DFT results

Compound	Symmetry	System	Theory	Remark	Result	lab value
LaFe₄Al₈	I4/mmm, no. 139	pressurized to 5 GPa	MVS	-	total magnetic moment per atom 0.65 μB/atom	-
Sr2CaB6O12	R-3	on the lattice of Ba2CaB6O12	HSE06	-	E_onset (α = 10 μm⁻¹) 8.485 eV; reflectance at 589 nm 4.924 %; real part of the complex refractive index at 589 nm 1.570; k (589 nm) 0.000; real part of the complex refractive index at 193 nm 1.728; k (193 nm) 0.000	-
C₈H₁₆N₂O₈S₂	P1̄, no. 2	pressurized to 6 GPa	rVV10	doubtful: the cell isn't fully relaxed	calculated Eg (direct) 2.790 eV	-
Fe₅Ni₆Ga	C2/m, no. 12	-	PBEsol	-	cell volume per atom 10.9 Å3/atom	-
TaTi₂	Cmmm, no. 65	-	PBEsol	-	heat of formation 0.10 eV/atom	-
Ba₂ScBiSn₂O₉	Cmmm, no. 65	-	r2SCAN	-	E_onset (α = 10 μm⁻¹) 3.306 eV; reflectance at 589 nm 17.07 %; real part of the complex refractive index at 589 nm 2.408; k (589 nm) 0.000; real part of the complex refractive index at 193 nm 1.960; k (193 nm) 0.680	-
Bi₂O₂Se	I4/mmm, no. 139	-	r2SCAN	-	hole effective mass mh* harmonically averaged over directions 0.514 m0	hole mass 0.3 m_e (single crystal, transverse, ARPES)
InAl₂N₃	Amm2, no. 38	-	r2SCAN	-	calculated Eg (direct) 2.096 eV	-
Zr₂VS₄Te₂	Cm, no. 8	[010], [001] shear strain component = +3%	rev-vdW-DF2	-	calculated energy band gap 0.00 eV	-
Pb₅Se₅O	C2/m, no. 12	-	r2SCAN	-	average DOS within approximately ±0.4 eV of the Fermi level 0.437 states/eV per atom	-
WCo2Cu	I4/mmm	-	HSE06	-	heat of formation 0.48 eV/atom	-
Y₂SeO₅	Aem2, no. 39	-	MACE-MPA-0+D3(BJ) (machine-learned potential)	-	cell volume per atom 14.5 Å3/atom	-